Experimentally, GaP0.5As0.5 (alloy, F-43m) has a band gap of 2.05 eV. HSE06 gives CuAu-ordered GaP₀.₅As₀.₅ (space group P4̄m2, No. 115) a theoretical band gap of 1.50 eV.
AM05 gives lithium calcium phosphide (LiCaP) (space group P6̄2m, No. 189) (+2% biaxial strain in the (0001) plane, other dimensions held) a theoretical band gap of 1.33 eV.
PBEsol gives LiOH (space group R3m, No. 160) (-3% uniaxial strain along [0001]) a theoretical band gap of 4.76 eV.
Experimentally, unstrained SrTiO3 (Pm-3m) has a band gap of 3.2 eV (powder, photoelectrochemical photocurrent spectrum). GW (G0W0@PBE) gives cubic SrTiO₃ (space group Pm3̄m, No. 221) (-4.5% biaxial strain in the (001) plane) a theoretical band gap of 3.24 eV.
PBEsol gives intermetallic Ag₃Cu₃Sn₂ (space group Pmm2, No. 25) (at 10 GPa) a theoretical band gap of 0.00 eV.
r2SCAN predicts that hafnium tantalum carbide (HfTaC₂) (space group P4/mmm, No. 123) (on the lattice of VTaC2) has a theoretical band gap of 0.00 eV.
Experimentally, InAs (wurtzite, P63mc) has a band gap of 0.44 eV (nanostructure, 300 K, polarized photocurrent spectroscopy). HSE06 predicts that wurtzite InAs (space group P6₃mc, No. 186) has a theoretical band gap of 0.54 eV.
Experiment gives MgSiO3 (enstatite, Pbca) a band gap of 8.8 eV (300 K, normal-incidence specular reflectance). GW (G0W0@PBE) gives MgSiO3 (space group C2/m) a theoretical band gap of 7.19 eV.
HSE06@PBE predicts that Cd3TeO6 (space group P21/c) (+2% biaxial strain in the (001) plane) has a theoretical band gap of 1.99 eV.
PBE predicts that cesium manganese iodide (CsMnI₃) (space group P6₃/mmc, No. 194) (+3.6% shear strain between [1-100] and [0001]) has a theoretical band gap of 1.84 eV.
PBEsol gives YZnPO (space group R3̄m, No. 166) (+1.6% biaxial strain in the (10-10) plane, other dimensions held) a theoretical band gap of 1.05 eV.
HSE06@PBE predicts that ordered AlTe₀.₅Se₀.₅ (space group R3m, No. 160) has a theoretical band gap of 1.42 eV.
In the lab, unstrained Sb2Te3 (rhombohedral tetradymite-type, R-3m) shows a band gap of 0.26 eV (4.2 K, tunnelling spectroscopy). HSEsol predicts that Sb₂Te₃ (space group R3̄m, No. 166) (-2% biaxial strain in the (0001) plane) has a theoretical band gap of 0.00 eV.
In experiments on Ga0.25Al0.75N (alloy, wurtzite, P63mc), the band gap is 5.25 eV (film, 300 K, deep-UV photoluminescence). LDA predicts that ordered Ga₀.₂₅Al₀.₇₅N (space group Pm, No. 6) has a theoretical band gap of 3.38 eV.
HSE06@PBE gives LaYAl2O6 (space group R32) (+1.8% shear strain between [1-100] and [0001]) a theoretical band gap of 6.04 eV.
In experiments on unstrained SrZn2N2 (P-3m1), the band gap is 1.6 eV (powder). PBEsol predicts that strontium zinc nitride (SrZn₂N₂) (space group P2/m, No. 10) (+0.8% uniaxial strain along [100]) has a theoretical band gap of 0.00 eV.
PBE gives ordered AgCl₀.₅Br₀.₅ (space group Amm2, No. 38) (on the lattice of In2ClBr) a theoretical band gap of 1.14 eV.
Measurements on Ga3P2Sb (alloy, F-43m) find a band gap of 1.7 eV (film, spectroscopic ellipsometry). HSE06 gives Ga₃P₂Sb (space group P3m1, No. 156) a theoretical band gap of 0.53 eV.
MS2 gives LaNaOS (space group P4/nmm, No. 129) a theoretical band gap of 3.59 eV.
LDA gives gallium aluminum phosphide (GaAl₂P₃) (space group Imm2, No. 44) (on the lattice of GaAl2As3) a theoretical band gap of 1.35 eV.
HSE06 gives SbScS₂Te (space group Imm2, No. 44) (remark: doubtful: the k-points may have missed a band edge, or a crossing of bands) a theoretical band gap of 1.17 eV.
mBJ predicts that barium strontium zirconium oxide (Ba₃SrZr₂O₈) (space group Amm2, No. 38) has a theoretical band gap of 4.08 eV.
PBE0 predicts that Sc₂Al₃BN₆ (space group P3m1, No. 156) has a theoretical band gap of 4.33 eV.
PBEsol predicts that V2PdNiSi2 (space group R3m) has a theoretical band gap of 0.00 eV.
PBEsol predicts that NaKCoF4 (space group I4mm) (remark: doubtful) has a theoretical band gap of 0.00 eV.
PBE gives indium gallium aluminum nitride (In₃Ga₂Al₃N₈) (space group P3m1, No. 156) (+1.2% uniaxial strain along [11-20]) a theoretical band gap of 0.50 eV.
HSE06 predicts that a 2D sheet of zirconium tin telluride (ZrSn₂Te₆) has a theoretical band gap of 0.00 eV.
PBE0@PBE predicts that yttrium aluminum oxide (Y₅Al₃O₁₂) (space group P1̄, No. 2) has a theoretical band gap of 7.78 eV.
PBE predicts that ScAlBN3 (space group P-3m1) has a theoretical band gap of 1.12 eV.
HSE06 predicts that a 2D sheet of ordered PbS₀.₅Se₀.₅ has a theoretical band gap of 1.81 eV.
LDA predicts that a 2D sheet of GeTaVS₆ (+3% uniaxial strain in its plane, at right angles to a shortest lattice vector) has a theoretical band gap of 0.16 eV.
HSE06 predicts that scandium indium aluminum nitride (Sc₂InAlN₄) (space group P2/m, No. 10) (-1.5% biaxial strain in the (001) plane) has a theoretical band gap of 2.50 eV.